crystal & space group & case & functional & remark & result & measured \\
\hline
monoclinic ordered Zr$_{0.5}$Ti$_{0.5}$GeSi & P2, #3 & -0.5% biaxial strain parallel to (001) & PBE & - & D(E) averaged from about 0.4 eV below to about 0.4 eV above E$_F$ 0.375 states/eV per atom; E(ε) − E(0) 0.754 meV per atom; ⟨σ$_∥$⟩ (tension positive) -1.308 GPa & - \\
hexagonal P$_3$Ru$_2$ & P6$_3$/mmc, #194 & - & PBE & - & formation energy per atom -0.09 eV per atom & - \\
Ba2ZrHfO6 & P4/mmm & - & SevenNet-l3i5+D3(BJ) (machine-learned potential) & - & volume 14.9 A^3/atom & - \\
trigonal ordered Mg$_{0.25}$Cd$_{0.25}$Zn$_{0.5}$O & P3m1, #156 & +0.75% biaxial strain parallel to (0001) & r2SCAN & - & E(ε) − E(0) 0.744 meV per atom; ⟨σ$_∥$⟩ (tension positive) 1.293 GPa & - \\
orthorhombic Ag$_3$Pd$_3$Sn$_2$ & Pmm2, #25 & - & SCAN & - & D(E) averaged from about 0.2 eV below to about 0.2 eV above E$_F$ 0.387 states/eV per atom & - \\
cubic O$_4$SiTi & F$\bar{4}$3m, #216 & - & HSE06 & - & theoretical smallest direct gap 5.902 eV & - \\
hexagonal ordered W$_{0.25}$Mo$_{0.75}$S$_2$ & P$\bar{6}$m2, #187 & -0.8% biaxial strain parallel to (0001) & GFN1-xTB (tight binding) & doubtful: it relaxed to a cell whose proportions differ from the given one's by over 8% & minimum optical phonon frequency ω$_{min}$ at the Γ point (imaginary modes negative) 14.94 1/cm & - \\
orthorhombic Ge$_2$O$_8$SiZr & Immm, #71 & - & LDA & - & volume 9.6 A^3/atom & - \\
tetragonal F$_4$In$_2$Mn & I4/mmm, #139 & - & r2SCAN & - & total magnetic moment per atom 0.71 μ_B/atom & - \\
rhombohedral BiFe$_2$O$_6$Ti & R3, #146 & - & LDA & - & D(E) averaged from about 0.2 eV below to about 0.2 eV above E$_F$ 0.851 states/eV per atom; spin polarization near E$_F$ 14.52 %; maximum local spin moment 3.786 μ_B & - \\
rhombohedral Ni$_3$Pb$_2$S$_2$ & R$\bar{3}$m, #166 & - & AM05 & - & volume 17.4 A^3/atom & volume = 17.51 Å³/atom (diffraction) \\
orthorhombic ordered Pt$_2$Si$_{0.5}$Ge$_{2.5}$ & Imm2, #44 & lattice fixed to that of Sn$_4$SiGe$_5$ & r2SCAN & doubtful: a control may not isolate what it is meant to, or may not be quite as described & D(E) averaged from about 0.2 eV below to about 0.2 eV above E$_F$ 0.543 states/eV per atom & - \\
GaSBr & Pmmn & -1.2% uniaxial strain along [010] & PBE+D3(BJ) & - & theoretical smallest direct gap 1.418 eV & - \\
S$_4$SnV & - & nanosheet & PBEsol & - & average nearest-neighbour interatomic distance 2.395 Å; vertical distance between the top and bottom atoms 2.865 Å; cell length a 3.403 Å; unit-cell edge length b 6.223 Å; average distance from the Sn site to its 6 nearest neighbors 2.559 Å & - \\
cubic perovskite O$_3$PbZr & - & - & PBE & doubtful & hole conductivity effective mass (directional harmonic mean) 1.635 m0 & - \\
CaAl2Si2-type As$_2$BaCd$_2$ & P$\bar{3}$m1, #164 & - & RPBE+D3 & - & theoretical E$_g$ 0.34 eV & band gap = 0.73 eV (powder, photoluminescence) \\
tetragonal ordered Cs$_{0.5}$Na$_{0.5}$PbCl$_3$ & P4/mmm, #123 & - & HSE06@PBE & - & theoretical smallest direct gap 2.540 eV & - \\
rhombohedral Mo$_2$Nb$_2$W & R$\bar{3}$m, #166 & -2% biaxial strain parallel to (0001) & PBEsol & - & D(E) averaged from about 0.2 eV below to about 0.2 eV above E$_F$ 0.527 states/eV per atom; ⟨σ$_∥$⟩ (tension positive) -6.663 GPa & - \\
PbSe & - & sheet, +1% uniaxial strain in its plane, at right angles to a shortest lattice vector, other dimensions held & PBEsol & - & electron affinity (EA) 3.35 eV & - \\
orthorhombic Al$_2$Ga$_3$N$_2$Sb$_3$ & Imm2, #44 & - & r2SCAN & doubtful: it includes the strain energy of another functional's geometry & formation energy per atom -0.16 eV per atom & - \\
bcc Mo & - & external pressure of 12 GPa & PBE & - & D(E) averaged from about 0.2 eV below to about 0.2 eV above E$_F$ 0.617 states/eV per atom; Fermi-surface average of v$_F$ 8.153 10⁵ m/s & - \\
Al6P5As & P3m1 & - & HSE06@PBE & - & theoretical E$_g$ 1.98 eV & - \\
Cd3Ga2SnO8 & Cm & +2.4% biaxial strain in the (001) plane, other dimensions held & PBE+D3(BJ) & doubtful & hole conductivity effective mass (directional harmonic mean) 1.726 m0 & - \\
rhombohedral ordered In$_{0.5}$Ga$_{0.5}$N & R3m, #160 & - & LAK & - & theoretical smallest direct gap 0.880 eV & In0.5Ga0.5N (alloy, wurtzite, P63mc): band gap = 1.75 eV (film, 295 K, optical absorption) \\